| Compound | Symmetry | Case | Theory | Volume [Å³/atom] | experimental value |
|---|---|---|---|---|---|
| Nb4CN2 | I4/mmm, #139 | - | DFT (r2SCAN) | 12.2 | - |
| CrN (chromium mononitride) | I4/mmm, #139 | under 5 GPa | MACE-MPA-0 (machine-learned potential) | 8.4 | CrN (Fm-3m) at ambient pressure: volume = 8.92 Å³/atom (diffraction) |
| ordered Ga0.75Al0.25As | Cm, #8 | -3% (010) biaxial strain | MACE-MPA-0 (machine-learned potential) | 22.9 | - |
| ordered GaP0.5As0.25Sb0.25 | Amm2, #38 | +1.5% uniaxial strain parallel to [100] | DFT (r2SCAN) | 23.1 | - |